- CoNi4Si10 [C2/m]: GGA-PBEsol formation energy per atom -0.5 eV per atom
- Fe5Pb [#65]: r²SCAN theoretical density 9.657 g/cm3, average nearest-neighbor distance 2.526 Å, unit-cell edge length a 4.178 Å, b-axis lattice constant 12.13 Å, lattice constant c 3.300 Å, mean Pb-site bond distance (CN = 14) 2.849 Å
- Na2Se4SnZn [#121], at 4 GPa: LMBJ calculated lowest direct bandgap 2.474 eV
- CoLa [#194], +1% biaxial strain in the (0001) plane: GGA-PBEsol near-Fermi-level density of states (DOS, window half-width ≈ 0.2 eV) 0.674 states/eV per atom, mean Fermi velocity ⟨vF⟩ 3.752 10⁵ m/s, spin polarization ratio near the Fermi energy 9.26 %, largest single-site spin moment (m_max) 0.712 μ_B, MAE (positive for easy axis) -0.270 meV/atom, magneto-crystalline anisotropy energy (MAE) per volume (positive values favour an easy axis) -1.988 MJ/m³
- InLa2NSc [#123]: GGA-PBEsol elastic stiffness c33 141.2 GPa, elastic stiffness c44 55.92 GPa, ν (Hill average) 0.261, polycrystalline longitudinal elastic wave velocity vl 4.706 km/s, polycrystalline transverse sound velocity 2.675 km/s, Debye temperature from elastic constants 310.0 K
- AgSn2Sb [R-3m]: GGA-PBEsol near-Fermi-level density of states (DOS, window half-width ≈ 0.2 eV) 0.426 states/eV per atom, mean Fermi velocity ⟨vF⟩ 9.517 10⁵ m/s
- Ga3Ti5 [#65]: rMS-RPBEl volume per atom 16 A^3/atom; vs observed: Ga3Ti5 (P63/mcm): volume = 16.55 Å³/atom (diffraction)
- In2Te [#63], at 4 GPa: SevenNet-l3i5 (machine-learned potential) volume per atom 28 A^3/atom
- Ca2VO4 [Pbam], spins alternating (010) planes: r²SCAN volume per atom 12 A^3/atom
- C6Cl4O6Ru2 [#12], at 2 GPa: r2SCAN+rVV10 unit-cell edge length a 9.852 Å, b-axis lattice constant 6.929 Å, lattice constant c 8.802 Å, theoretical density 2.937 g/cm3, average nearest-neighbor distance 1.503 Å
- Rh5Pt4 [I4/mmm]: r²SCAN volume per atom 14 A^3/atom
- FHI2KV [#47]: GGA-PBEsol theoretical density 4.215 g/cm3, average nearest-neighbor distance 2.436 Å, unit-cell edge length a 3.831 Å, b-axis lattice constant 3.933 Å, lattice constant c 9.515 Å, average distance from the I site to its first coordination shell 2.691 Å
- MoS4Se2V2 [#187]: TASK calculated E_gap 0.0 eV
- Hg3Pb2S4Se [#44]: r²SCAN directional harmonic mean hole mass ⟨1/mh*⟩⁻¹ 0.560 m0
- half-Heusler TiNiGe [F-43m], +1.6% uniaxial strain along [111]: SCAN directional harmonic mean hole mass ⟨1/mh*⟩⁻¹ 0.801 m0, strain energy Es 2.836 meV/atom, axial stress under uniaxial loading (tensile positive) 4.104 GPa
- CrZn12 [#204]: BLYP (remark: not the ground state) magnetic moment 0.2 μB/atom